PET-MAD-S 1.6 (machine-learned potential) gives InAlGaSb3 (Cm) a Debye temperature from elastic wave velocities of 234.6 K.
PET-OMat-S (machine-learned potential) gives Cd2Zn2S3Se (P3m1) a bulk modulus K of 55 GPa.
PBE gives TiBiFe2O6 (R3) an atomic volume of 11.8 Å³/atom.
SevenNet-l3i5 (machine-learned potential) gives GdCo3B2 (P6/mmm) (+3% axial strain along [0001] at fixed cross-section) a strain energy per atom of 7.128 meV per atom and a uniaxial tensile stress (negative in compression) of 6.824 GPa.
PET-OMat-S (machine-learned potential) predicts that Hg3ZnSSe3 (R3m) has a frequency of the lowest Γ-point optical mode (negative values denote imaginary frequencies) of 20.31 cm-1.
WC predicts that AuBiSn2 (P-3m1) has a frequency of the lowest Γ-point optical mode (negative values denote imaginary frequencies) of 50.39 cm-1.
HSE06@PBE gives YSi2TaO8 (I-4m2) a computed lowest direct bandgap of 5.522 eV.
PBE+D3 gives Cd4SSeTe2 (Pm) (at p = 2 GPa) an effective mass of electrons of 0.06 m_0.
PBEsol predicts that ordered Hf0.5Zr0.5O2 (P21) (-1.5% isotropic strain within the (010) plane) has an atomic volume of 10.8 Å³/atom.
revPBE+D3(BJ) predicts that ordered ZnS0.5Se0.5 (P-4m2) has an atomic volume of 20.7 Å³/atom.
PBE+U predicts that LiEuPdSi2 (P4/nmm) has an atomic volume of 19.4 Å³/atom.
MACE-MPA-0+D3(BJ) (machine-learned potential) predicts that SrPbZr2O6 (Pmm2) (-3.6% [010] uniaxial strain) has an atomic volume of 14.6 Å³/atom.
r2SCAN gives NaLiNb2O6 (R3) (-0.8% [0001] uniaxial strain) a computed lowest direct bandgap of 3.740 eV.
PBE gives MnSb (P63/mmc) a DOS near EF (about ±0.2 eV) of 0.685 states/eV per atom, a spin polarization P close to the Fermi level of -21.79 % and a maximum spin magnetic moment on a single atom of 2.931 μB. Experiment gives it an ordered moment of 3.3 μB (powder, for Mn, 293 K, form factor extrapolated to H = 0, neutron diffraction).
PBE0@PBE gives SrMg2Bi2 (P-3m1) (+2.4% uniaxial strain along [11-20], other dimensions held) a computed lowest direct bandgap of 1.568 eV.
LDA predicts that ScHF (F-43m) has a DOS near EF (about ±0.2 eV) of 0.561 states/eV per atom and an avg. Fermi velocity vF of 3.077 10⁵ m/s.
MACE-MPA-0 (machine-learned potential) predicts that SbO2 (P42/mnm) has an E_f of -1.40 eV per atom. Experimentally, Sb2O4 (cervantite, Pna21) has a formation enthalpy of -907.5 kJ/mol, or -1.568 eV/atom (298.15 K).
PBE gives Si5C3Ge2 (Imm2) a cell length a of 3.159 Å, a b-axis lattice constant of 18.41 Å, a length of lattice vector c of 4.696 Å, a mass per unit volume of 3.913 g/cm^3, a ⟨dNN⟩ of 2.014 Å and a shortest center-to-vertex distance in the C coordination polyhedron of 1.916 Å.
PBE+U predicts that LiNi2BiO4 (C2/m) has a maximum spin magnetic moment on a single atom of 1.760 μB.
PBE predicts that ZnSiN2 (P21/c) has an atomic volume of 11.2 Å³/atom.
PBE predicts that Ta3CN2 (Imm2) (Imm2 order with 50% unlike pairs) has a DOS near EF (about ±0.4 eV) of 0.401 states/eV per atom.
r2SCAN predicts that Ti2GeSi3 (C222) has a computed band gap of 0.00 eV.
PET-OMAD-S (machine-learned potential) gives Ga3InN4 (P-43m) an atomic volume of 12.3 Å³/atom.
LAK predicts that PbSO3 (P21/m) (+1.5% isotropic strain within the (010) plane) has a computed band gap of 3.94 eV.
PBE+D3(BJ) predicts that Mo2SSe3 (P-6m2) (-0.75% biaxial strain in the (0001) plane) has a harmonic mean of the directional hole effective masses of 1.202 m_0, a strain energy per atom of 1.657 meV per atom and an average in-plane stress (tensile positive) of -1.767 GPa.
PBE predicts that TaSiC2 (P3m1) (12% unlike-species pairs, P3m1 ordering) has an E_f of -0.06 eV per atom.
LDA gives ordered GeS0.25Se0.75 (Pm) (+1% [001] uniaxial strain) an atomic volume of 21.2 Å³/atom.
WC gives ZnTe (+0.5% isotropic strain within the (110) plane) an atomic volume of 29.0 Å³/atom. Measurements on unstrained ZnTe (F-43m) find a volume of 28.22 Å³/atom (diffraction).
rev-vdW-DF2 predicts that Ga2B2N3P (P-6m2) has an E_f of 1.11 eV per atom.
PBE+U gives Gd4N2Se3 (Pnnm) an atomic volume of 23.4 Å³/atom.
PET-OMat-S (machine-learned potential) predicts that TiNi2Cu (Fm-3m) has an E_f of -0.29 eV per atom.
PBEsol predicts that TaC (P-62m) (in the unit cell of TaN) has a DOS near EF (about ±0.2 eV) of 0.667 states/eV per atom.